First-principles data

YbSe (space group Pm-3m, cubic) by optB86b-vdW → volume 22 Å³ per atom [expt.: YbSe (Fm-3m): volume = 26.09 Å³/atom (diffraction)]
Hf5Ge3 (space group P63/mcm, hexagonal), at 8 gigapascals by PET-OMat-S (machine-learned potential) → volume 18 Å³ per atom